According to r²SCAN+rVV10, kesterite CZTSe has a shear modulus of 26 GPa and a Young's modulus of 70 GPa.

At the DFT-PBEsol level, MAX-phase Ti2GaN shows a shear modulus of 119 GPa and a Young's modulus of 289 GPa.

According to DFT (r2SCAN), tetragonal Ta-W compound Ta5W4 in I4/mmm, tetragonal has a shear modulus of 65 GPa and a Young's modulus of 180 GPa.

According to DFT (r2SCAN), trigonal Ba10(PO4)6S in P-3, trigonal has a shear modulus of 30 GPa and a Young's modulus of 78 GPa.

According to DFT (r2SCAN), hexagonal Mg-Be compound MgBe2 in P6/mmm, hexagonal has a shear modulus of 65 GPa and a Young's modulus of 151 GPa.

At the DFT-PBEsol level, orthorhombic vanadium cobalt arsenide VCoAs in Pnma, orthorhombic shows a shear modulus of 103 GPa and a Young's modulus of 266 GPa.

According to DFT (r2SCAN), monoclinic sodium gadolinium selenide NaGd2Se3 in C2/m, monoclinic has a shear modulus of 35 GPa and a Young's modulus of 87 GPa.

According to r²SCAN+rVV10, orthorhombic lithium tin telluride LiSn2Te3 in Immm, orthorhombic has a shear modulus of 21 GPa and a Young's modulus of 53 GPa.

According to DFT (r2SCAN), orthorhombic Fe-Ni-Al compound FeNiAl5 in Cmcm, orthorhombic has a shear modulus of 89 GPa and a Young's modulus of 219 GPa.

At the DFT (r2SCAN) level, Sr2Zn3As2O2 in I4/mmm shows a shear modulus of 47 GPa and a Young's modulus of 116 GPa.

At the DFT (r2SCAN) level, orthorhombic K2Na3SiP3 in Pnma, orthorhombic shows a shear modulus of 15 GPa and a Young's modulus of 38 GPa.

According to DFT (r2SCAN), AlB2-type CaGa2 in P6/mmm has a shear modulus of 34 GPa and a Young's modulus of 84 GPa.

According to r²SCAN+rVV10, orthorhombic CuSbS in Pnma, orthorhombic has a shear modulus of 27 GPa and a Young's modulus of 71 GPa.

At the r²SCAN+rVV10 level, Pb(OH)Br in C2/m shows a shear modulus of 15 GPa and a Young's modulus of 39 GPa.

According to DFT (r2SCAN), rock-salt terbium monosulfide has a shear modulus of 49 GPa and a Young's modulus of 126 GPa.

According to DFT (r2SCAN), orthorhombic Tb-Fe-Co compound Tb2FeCo2 in Immm, orthorhombic has a shear modulus of 24 GPa and a Young's modulus of 66 GPa.

According to r²SCAN+rVV10, rhombohedral strontium hafnium antimonide SrHfSb2 in R-3m, rhombohedral has a shear modulus of 35 GPa and a Young's modulus of 87 GPa.

According to DFT (r2SCAN), tetragonal strontium zirconium oxide Sr2ZrO4 in P4_2/ncm, tetragonal has a shear modulus of 59 GPa and a Young's modulus of 153 GPa.

According to r²SCAN+U, monoclinic CuVO(SeO3)2 in P2_1/c, monoclinic has a shear modulus of 21 GPa and a Young's modulus of 52 GPa.

At the DFT (r2SCAN) level, WC-type molybdenum mononitride in P-6m2, hexagonal shows a shear modulus of 180 GPa and a Young's modulus of 465 GPa. Experiment gives MoN (P63mc) a shear modulus of 190 GPa (ultrasonic sound velocities).

According to r²SCAN+rVV10, HgIn2S4 in Fd-3m has a shear modulus of 22 GPa and a Young's modulus of 61 GPa.

At the r²SCAN+rVV10 level, orthorhombic magnesium zinc telluride Mg2ZnTe3 in Imm2, orthorhombic shows a shear modulus of 16 GPa and a Young's modulus of 42 GPa.

According to DFT-PBEsol, YIr2P in I41/amd has a shear modulus of 79 GPa and a Young's modulus of 209 GPa.

According to r²SCAN+U, monoclinic Ba2MgCoCr2F14 in C2/c, monoclinic has a shear modulus of 23 GPa and a Young's modulus of 62 GPa.

At the DFT (r2SCAN) level, orthorhombic Ti4BN2 in Cmcm, orthorhombic shows a shear modulus of 146 GPa and a Young's modulus of 362 GPa.

According to r²SCAN+rVV10, orthorhombic hafnium zirconium nitride Hf2ZrN4 in Pnma, orthorhombic has a shear modulus of 110 GPa and a Young's modulus of 283 GPa.

At the DFT (r2SCAN) level, AlTaO4 in C2/m shows a shear modulus of 88 GPa and a Young's modulus of 229 GPa.

According to r²SCAN+U, monoclinic CaLaMnNbO6 in P2_1, monoclinic has a shear modulus of 65 GPa and a Young's modulus of 170 GPa.

According to DFT (r2SCAN), hexagonal strontium platinum silicide Sr2PtSi3 in P6/mmm, hexagonal has a shear modulus of 47 GPa and a Young's modulus of 115 GPa.

At the r²SCAN+rVV10 level, La5ZnTe4 in I4/m shows a shear modulus of 28 GPa and a Young's modulus of 73 GPa.

At the DFT (r2SCAN) level, triclinic scandium zirconate in P-1, triclinic shows a shear modulus of 79 GPa and a Young's modulus of 209 GPa.

According to DFT (r2SCAN), In2AlP3 in Cc has a shear modulus of 39 GPa and a Young's modulus of 101 GPa.